compound  space group  method  volume [Å³ per atom]  experimental value
Ti<sub>2</sub>SrBaO<sub>6</sub>  Amm2, No. 38  DFT (PBE)  13  -
AlTaO4  C2/m  DFT (PBE)  12  volume 11.73 Å³/atom (diffraction)
ZnMg<sub>3</sub>I<sub>8</sub>  P-3m1, No. 164  DFT-LDA  31  -
SnCu<sub>3</sub>  P6<sub>3</sub>/mmc, No. 194  r2SCAN meta-GGA  14  SnCu3 (Cmcm): volume 14.28 Å³/atom (293 K, diffraction)
CdCl<sub>2</sub>  R-3m, No. 166  PBE+D3(BJ)  25  volume 24.94 Å³/atom (diffraction)
In2TeS  Pmn21  SevenNet-0 (machine-learned potential)  29  -
ZnGeN<sub>2</sub>  R-3m, No. 166  r2SCAN meta-GGA  10  ZnGeN2 (Pna21): volume 11.40 Å³/atom (diffraction)
SiGe<sub>5</sub>  P2<sub>1</sub>, No. 4  DFT (PBEsol)  20  -
NaCl  -  DFT-LDA  21  volume 22.42 Å³/atom (295 K, diffraction)
rocksalt SnSe  -  r2SCAN meta-GGA  27  volume 27.27 Å³/atom (diffraction)
NiFe<sub>4</sub>  I4/m, No. 87  DFT (PBEsol)  11  -
Si<sub>2</sub>Se<sub>3</sub>S  C2, No. 5  SevenNet-l3i5+D3(BJ) (machine-learned potential)  24  -
NbNaN<sub>2</sub>  R-3m, No. 166  SCAN  12  -
HfBaCCl  R3m, No. 160  PET-OMat-S (machine-learned potential)  21  -
Zn<sub>2</sub>CdMgO<sub>4</sub>  I4/mmm, No. 139  DFT (PBE)  11  -
HfTiN2Cl2  P21/m  SevenNet-0+D3(BJ) (machine-learned potential)  18  -